Computed values

According to DFT (LDA), a sheet of alpha-SnO in P4/nmm (1 layer) has a computed bandgap of 2.93 eV. As measured, SnO (P4/nmm) has an optical gap of 4.2 eV (nanostructure, 1 layer, electron energy-loss onset).
According to DFT-PBE, ordered Ta0.5Nb0.5P in P-6m2 has an atomic volume of 16.0 Å³/atom.
At the DFT (LDA) level, the (100) surface plane of TiPdSi2 in Pmn21 (3.9-Å-thick slab) shows a computed bandgap of 0.00 eV.
According to DFT (LDA), a sheet of 2H-LaBr2 (2-layer slab) has a D(E) averaged from about 0.2 eV below to about 0.2 eV above E_F of 1.473 states/eV per atom.
According to r2SCAN+D3(BJ), the Ga(Mg) defect (site 2 of 2) in ordered Cd0.25Mg0.75O in P-4m2 (1 in every 12 substituted) (remark: doubtful: it includes the strain energy of another functional's geometry) has a substitution energy of 2.27 eV.
At the DFT-r2SCAN level, Ta3C2Si in P63/mmc shows a D(E) averaged from about 0.4 eV below to about 0.4 eV above E_F of 0.436 states/eV per atom.
According to HSE03, the neutral v(Al) defect in a sheet of AlN (32-atom host supercell) has an EA of 4.28 eV.
At the DFT-PBE level, NaMg4LaBi4 in P2/m shows an enthalpy of formation of -0.46 eV/atom.
According to DFT (LDA), the neutral v(P) defect (next to 1 Al, 2 Ga and 1 In) in InGaAlP3 in Cm (biaxially strained by +1.6% in the (100) plane (ordered-cell indices), supercell of 36 atoms) (remark: doubtful) has a net spin magnetisation per cell of 0.106 μ_B and a highest spin moment of any atom of 0.024 μ_B.
According to DFT-PBE, As substituting for N (site 3 of 4) in Ga3AlN4 in P3m1 (1 in 16) has a cell length a of 3.248 Å, a cell parameter along the c axis of 10.57 Å, an average of the 4 shortest interatomic distances from the doping site of 2.253 Å and a ΔV_atom/V_atom of 5.170 %.
According to PET-OMat-S (machine-learned potential), Sr4Sn2BiSbP4 in I4mm has a shear modulus (VRH average) of 20.37 GPa, a modulus of elasticity (Hill average) of 52.39 GPa, a maximum zone-centre phonon frequency ω_max of the modelled cell of 337.9 cm⁻¹ and a mixing energy relative to Sr2SnBiP2 and Sr2SnSbP2 in the P4mm structure of 0.923 meV atom⁻¹.
According to DFT-PBE, a sheet of Bi3SbSeSTe4 (remark: doubtful) has an EA of 4.10 eV.
According to DFT-PBE, ordered Si0.75Ge0.25O2 in P3m1 has an atomic volume of 18.6 Å³/atom.
According to HSE06@PBE, the (10-10) surface plane of In5AlN6 in P31m (15.6-Å-thick slab) has a valence band maximum below the vacuum level of 6.04 eV.
According to DFT-HSE06, the (11-20) surface plane of ordered Cd0.5Hg0.5Se in P3m1 (4.4-Å-thick slab) has a computed bandgap of 2.53 eV.
According to DFT (LDA), B3 BeTe has an atomic volume of 21.6 Å³/atom.
At the DFT-PBEsol level, the neutral v(C) defect (next to 1 Si) in SnCSi in P3m1 (24-atom host supercell) shows a greatest distance moved by any host atom of 0.538 Å.
According to DFT-PBE, Hf substituting for Ti (site 4 of 4) in Ti6TaVC4 in Cm (1 in 12) has a D(E) averaged from about 0.4 eV below to about 0.4 eV above E_F of 0.651 states/eV per atom.
At the DFT-PBEsol level, Sc2GeHfO7 in Cm shows an atomic volume of 13.4 Å³/atom.
At the DFT-PBE level, Co4NiCu in Cm shows a computed bandgap of 0.00 eV.
At the DFT-PBE level, GeSi5 in Imm2 (remark: doubtful: it includes the strain energy of another functional's geometry) shows an enthalpy of formation of 0.02 eV/atom.
According to RPBE+D3, the (110) surface of CuAl in P4/mmm (8.2 Å film) has a vacuum work function of 4.34 eV.
According to DFT-r2SCAN, NbAsI in Cm has a D(E) averaged from about 0.4 eV below to about 0.4 eV above E_F of 0.518 states/eV per atom.
According to PBE+D3(BJ), a sheet of SiS2 in P21/c (1L nanosheet) has a cleavage energy of 0.25 J/m^2.